Simulation summary

We ran HSE06 on FeInO3 [R32] (at 4 GPa) and found that its calculated band-gap energy is 3.74 eV.

We ran PBEsol on MoSn2 [No. 180] and found that its G_Hill is 80.41 GPa, its Young's modulus E in the Hill approximation is 202.1 GPa, its elastic stiffness coefficient c11 is 240.8 GPa, its elastic stiffness coefficient c12 is 71.98 GPa and its elastic stiffness coefficient c13 is 87.17 GPa.

Experiment gives InTe (Fm-3m) a volume of 29.22 Å³/atom (diffraction). When InTe [No. 58] is calculated with TPSS, the cell volume per atom is 31.5 Å3/atom.

We ran PBE on Ga5AlP6 [No. 8] (uniaxial strain ε = -1% along [010]) (remark: doubtful) and found that its effective mass of electrons is 0.34 m₀.

We ran PBE on BaFe9As2P3 [No. 194] and found that its lattice parameter a is 6.818 Å and its c-axis lattice parameter is 10.40 Å.

We ran r2SCAN on AgNiTi2F11 [C2/m] and found that its maximum site-projected spin moment is 1.790 μ_B.

When CaPbHfTiO6 [No. 82] is calculated with PBE, the cell volume per atom is 12.8 Å3/atom.

Measurements on Cd2SnO4 (phase not stated) find an electron mass of 0.36 m_e (film, 7e+20 carriers per cm³, 298 K, degenerate n-type, sputtered, from real permittivity, optical Drude analysis). When inverse spinel Cd2SnO4 [No. 74] is calculated with r2SCAN, the effective mass of electrons is 0.20 m₀.